{"compound": "Sn3Si4As3P4", "space_group": "P-6", "method": "HSE", "calculated band gap [eV]": 0.62}
{"compound": "SnBrF", "space_group": "Pna21", "system": "(130) surface", "method": "r²SCAN", "E_surf [J/m^2]": 0.14}
{"compound": "realgar (As4S4)", "space_group": "P2_1/c", "method": "HSE", "calculated Eg (direct) [eV]": 2.68}
{"compound": "BaSe2", "space_group": "C2/c", "system": "temperature: 600, bands: hse06, carriers: electrons, doping: 19", "method": "strained cells' levels (r2SCAN, without spin-orbit coupling)", "electron DP constant [eV]": 2.3}
{"compound": "BP", "space_group": "R3m", "measured": "BP (zincblende, F-43m): thermal conductivity 4.6 W/(cm K)", "method": "Slack's formula on r2SCAN+rVV10's elastic constants", "phonon thermal conductivity at T = 300 K (Slack model) [W/(m·K)]": 203.6}
{"compound": "MgGa2GeN4", "space_group": "I-42m", "system": "temperature: 300, mass of: N, mass: 32.0", "method": "Boltzmann equation in PET-MAD, on a structure that the potential relaxed and DFT didn't, with N's mass set to 32", "relative coherence contribution to the lattice thermal conductivity at 300 K (BTE, machine-learned potential, mass of one element modified) [%]": 0.19, "relative contribution of four-phonon processes to the scattering of heat-carrying modes at 300 K, from the Boltzmann transport equation with a machine-learned potential and one element's atomic mass modified [%]": 2.5, "phonon mean free path at 50% cumulative lattice thermal conductivity at 300 K (BTE, machine-learning potential, one element's mass changed) [nm]": 169.8, "κL along a at 300 K (MLIP + BTE, one element's mass changed) [W/(m·K)]": 66.08, "BTE-calculated LTC along the b axis at 300 K using a machine-learned force field with one element assigned a different mass [W/(m·K)]": 66.08, "phonon thermal conductivity in the c direction at 300 K from the Boltzmann transport equation using a machine-learned interatomic potential, with one element's mass altered [W/(m·K)]": 66.03}
{"compound": "CoNi3H8", "space_group": "Pm-3m", "system": "(110) slab, spin-unpolarized", "method": "GGA-PBEsol", "E_surf [J/m^2]": 1.11}
{"compound": "SrPb4Se5", "space_group": "R-3m", "method": "r2SCAN+rVV10", "net spin moment [μB per atom]": 0.00}
{"compound": "Na14Cu7Ti5Sn2O28", "space_group": "P2/m", "method": "r2SCAN+U", "remark": "the magnetic order is undecided", "site magnetic moment (max.) [Bohr magnetons]": 0.68, "saturation magnetisation μ_0M_s [T]": 0.13, "energy of the lowest non-ferromagnetic order relative to the ferromagnetic state [meV per magnetic atom]": -1}
{"compound": "Li4Al3NbO8", "space_group": "R3m", "method": "r²SCAN", "crystallographic density Dx [g/cc]": 4.06, "cohesive energy Ec [eV atom⁻¹]": 5.75}
{"compound": "Na12Sr2Ca(CN2)9", "space_group": "P-3m1", "method": "r²SCAN", "volume [Å³ per atom]": 14.1}
{"compound": "HfNbO3N", "space_group": "P2_1", "method": "HSE", "net spin moment [μB per atom]": 0.00}
{"compound": "CuZnSe2", "space_group": "R3m", "method": "r2SCAN, from the optical spectrum", "Drude plasma frequency [eV]": 3.06}
{"compound": "Cd4SbP3", "space_group": "P2_1", "system": "(102) slab", "method": "r2SCAN+rVV10", "E_surf [J/m^2]": 0.70}
{"compound": "LiBe5NOF12", "space_group": "Cm", "system": "element: N", "method": "the Bethe-Salpeter equation for an X-ray absorption spectrum (on r2SCAN's bands)", "N K-edge XANES first-peak cross section (BSE) [Mb]": 16.62}
{"compound": "2H-GaAs", "measured": "GaAs (F-43m): volume 22.59 Å³/atom (diffraction)", "method": "r²SCAN", "volume [Å³ per atom]": 22.7}